DFT-PBEsol gives Ta3NbO10 (No. 6) (remark: doubtful: it includes the strain energy of another functional's geometry) a ΔHf of -2.8 eV per atom.
PET-OMAD-S+D3(BJ) (machine-learned potential) gives Cd5HgS3Se3 (Pm) a ΔHf of -0.5 eV per atom.
DFT-r2SCAN predicts that a sheet of Zn3CoBr8 has an average nearest-neighbour interatomic distance of 2.606 Å, a z_max − z_min of the atomic positions of 2.959 Å, a length of lattice vector a of 7.503 Å, a mean Co–neighbor distance (6 nearest neighbors) of 2.597 Å and a mean Zn–neighbor distance (6 nearest neighbors) of 2.618 Å.
MACE-MPA-0 (machine-learned potential) gives Tl3AsSe2S (No. 8) a compression modulus of 10 GPa.
DFT-r2SCAN predicts that a neutral Sn-on-Si antisite (next to 4 Sn) in Sn3Ge4Si3 (No. 160) (relative to the pure elements, supercell of 30 atoms) (remark: doubtful: it includes the strain energy of another functional's geometry) has an E_form of 0.2 eV.
DFT (LDA) gives gallium phosphide (No. 166) a length of lattice vector a of 3.796 Å and a c of 18.89 Å.
DFT (LDA) predicts that the (110) surface of Ag (Fm-3m) (17.6 Å film) (remark: doubtful: it includes the strain energy of another functional's geometry) has a surface energy of 1.3 J m⁻². Experimentally, Ag (Fm-3m) has a mean surface energy of 1.14 J/m².
DFT-PBE gives a Se substitutional on I in Ba2OI2 (No. 72) (25% Se doping) a length of lattice vector a of 7.710 Å, a b lattice parameter of 13.79 Å, a c of 6.774 Å, a mean distance between the dopant and its 10 nearest neighbours of 3.802 Å and a ΔV_atom/V_atom of -3.086 %.
DFT-PBE gives a (001) slab of MoPt2-type VNi2 (18.8 Å thick layer) an electronic density of states near the Fermi level (within about 0.2 eV) of 1.039 states/eV per atom.
DFT-PBEsol gives a (010) slab of titanium monosilicide (No. 65) (8.3 Å thick layer) an electron work function of 3.7 eV.
HSEsol predicts that a sheet of SnSSe (No. 156) (number of layers: 5) has a calculated min. direct gap of 1.616 eV.
DFT-PBEsol gives sulvanite (Cu3VS4) an atomic volume of 19 Å3/atom. Experiment gives it a volume of 19.59 Å³/atom (diffraction).
DFT-HSE06 predicts that an As substitutional on S (site 3 of 4) in Sb4S4BrI3 (No. 6) (1-in-8 replacement) has a calculated largest Eg near the Fermi energy of 1.133 eV, a calculated E_LUMO − E_HOMO of 0.260 eV and a maximum site-projected spin moment of 0.185 Bohr magnetons.
DFT-PBE predicts that a (110) slab of zinc-blende SiSn (10.7-Å-thick slab passivated with hydrogen) has a calculated min. direct gap of 1.130 eV.
PBE+D3(BJ) gives a vanadium substitutional on Mo in WMoSe4 (No. 187) (biaxial ε∥ = -1.2% on (0001), doping level 1/4) (remark: doubtful: the moment doesn't fit the electron count, so bands are partly filled on this k-mesh) a cell spin magnetic moment of 0.614 Bohr magnetons and a maximum site-projected spin moment of 0.237 Bohr magnetons.
DFT-PBEsol gives a (11-20) slab of CdZnTe2 (No. 160) (6.8 Å thick layer) an E_vac − E_CBM of 3.7 eV.
DFT-PBE gives a (100) slab of tetragonal zirconia (3.6 Å thick layer) an average nearest-neighbour interatomic distance of 1.987 Å, a film thickness (nucleus to nucleus) of 1.884 Å and a shortest interatomic distance of 1.987 Å.
revPBE+SOC gives TaMo2WCN3 (No. 156) (remark: doubtful: it includes the strain energy of another functional's geometry) a ΔHf of -0.3 eV per atom.
DFT-PBE gives a neutral Nb-on-Ta antisite in TaNbP4 (No. 8) (supercell of 36 atoms) a mean outward relaxation of the nearest neighbours around the defect of 0.000 Å and a maximum host-atom displacement Δr_max of 0.004 Å.
DFT-PBEsol gives a neutral Ge-on-Si antisite in Sn2SiGe3 (No. 156) (supercell of 24 atoms) an electronic density of states near the Fermi level (within about 0.4 eV) of 0.087 states/eV per atom.
DFT-r2SCAN predicts that Ti2SiGe (No. 12) has a length of lattice vector a of 4.398 Å, a b lattice parameter of 3.667 Å, a c of 7.569 Å, a volumetric mass density of 5.360 g/cc, an average nearest-neighbour interatomic distance of 2.611 Å and a β (conventional cell) of 94.44 °.
DFT (LDA) gives Ga4AlP2As3 (No. 160) a hole effective mass mh* harmonically averaged over directions of 0.155 m₀, an isotropic shear modulus μ (Hill approximation) of 48.12 GPa, a VRH Young's modulus of 120.4 GPa, a c11 of 154.2 GPa and a c12 of 49.37 GPa.
DFT-PBE gives the (010) surface of BaSeS (Cc) (7.4 Å film) an average nearest-neighbour interatomic distance of 2.581 Å, a film thickness (nucleus to nucleus) of 5.665 Å and a shortest interatomic distance of 2.257 Å.
DFT-PBEsol predicts that Sc2AlN3 (Immm) (under -1.5% of biaxial strain in the (001) plane ({110} on the underlying cubic axes)) has a calculated largest Eg near the Fermi energy of 0.300 eV and a calculated E_LUMO − E_HOMO of 0.300 eV.